DFT results

crystal & space group & method & volume by the RPA [Å³ per atom] & experiment \\
\hline
Nb$_4$Na$_2$O$_{11}$ & Cm & the RPA on the volume (on PBEsol's orbitals) & 11.76 & Nb4Na2O11 (C2/c): volume 12.01 Å³/atom (diffraction) \\
Li$_6$Si$_2$O$_7$ & P-42$_1$m & the RPA on the volume (on PBEsol's orbitals) & 9.62 & volume 9.68 Å³/atom (diffraction) \\
Al$_2$RaTe$_4$ & P4/nbm & the RPA on the volume (on PBEsol's orbitals) & 36.30 & - \\
CsCl-type CsI & Pm-3m & the RPA on the volume (on PBE's orbitals) & 46.54 & volume 47.62 Å³/atom (diffraction) \\
InS & Pnnm & the RPA on the volume (on PBEsol's orbitals) & 23.45 & volume 23.29 Å³/atom (diffraction) \\
Li5ON & P63/mmc & the RPA on the volume (on PBEsol's orbitals) & 8.45 & - \\
KLiS & P63/mmc & the RPA on the volume (on PBEsol's orbitals) & 22.42 & - \\
Fr2Ac3SbPo4 & R-3m & the RPA on the volume (on PBEsol's orbitals) & 45.89 & - \\
Li7Si2O6(AsO4) & Cm & the RPA on the volume (on PBEsol's orbitals) & 10.03 & - \\
Cd$_2$Mg$_2$SeS$_3$ & P-4m2 & the RPA on the volume (on PBEsol's orbitals) & 24.44 & - \\
AuLiO$_2$ & I4$_1$22 & the RPA on the volume (on PBEsol's orbitals) & 11.82 & - \\
Co$_2$CuNaO$_4$ & P-3m1 & the RPA on the volume (on PBEsol's orbitals) & 9.84 & - \\
ZnLi$_6$O$_4$ & P4$_2$/nmc & the RPA on the volume (on PBEsol's orbitals) & 8.94 & - \\
Na$_2$N$_3$F & C2/m & the RPA on the volume (on PBEsol's orbitals) & 13.10 & - \\
AlNaS$_2$ & R-3m & the RPA on the volume (on PBEsol's orbitals) & 17.79 & - \\
BiRa$_2$I & R-3m & the RPA on the volume (on PBEsol's orbitals) & 49.51 & - \\
PdFr$_2$Br$_2$Cl$_2$ & Pmm2 & the RPA on the volume (on PBEsol's orbitals) & 40.24 & - \\
Ca$_2$PN$_3$ & Cmce & the RPA on the volume (on PBEsol's orbitals) & 12.59 & - \\
NaCl-type CsH & - & the RPA on the volume (on PBEsol's orbitals) & 31.82 & volume 32.40 Å³/atom (diffraction) \\
MgGeP2 & I-42d & the RPA on the volume (on PBEsol's orbitals) & 21.81 & - \\
PdFr$_2$Br$_4$ & I4/mmm & the RPA on the volume (on PBEsol's orbitals) & 43.11 & - \\
MgBF$_4$I & P4$_2$/ncm & the RPA on the volume (on PBEsol's orbitals) & 17.20 & - \\
PdTl$_2$Cl$_4$F$_2$ & I4/mmm & the RPA on the volume (on PBEsol's orbitals) & 23.95 & - \\
Na2MgGeO4 & Pc & the RPA on the volume (on PBEsol's orbitals) & 13.41 & - \\
NaCoSi2O6 & C2/c & the RPA on the volume (on PBEsol's orbitals) & 10.10 & - \\
Li$_8$SiO$_6$ & P6$_3$cm & the RPA on the volume (on PBEsol's orbitals) & 8.97 & volume 9.03 Å³/atom (diffraction) \\
alpha-GaLiO$_2$ & - & the RPA on the volume (on PBEsol's orbitals) & 8.86 & GaLiO2 (Pna21): volume 10.75 Å³/atom (diffraction) \\
ordered Cs$_{0.5}$Rb$_{0.5}$At & I4$_1$/amd & the RPA on the volume (on PBEsol's orbitals) & 55.93 & - \\
cubic perovskite BaLiF$_3$ & - & the RPA on the volume (on PBEsol's orbitals) & 12.64 & - \\
In$_2$BaTe$_4$ & Cccm & the RPA on the volume (on PBEsol's orbitals) & 37.44 & - \\
CeLi$_2$F$_6$ & P-31m & the RPA on the volume (on PBEsol's orbitals) & 12.13 & - \\
Zn2SeS & P-4m2 & the RPA on the volume (on PBEsol's orbitals) & 21.21 & - \\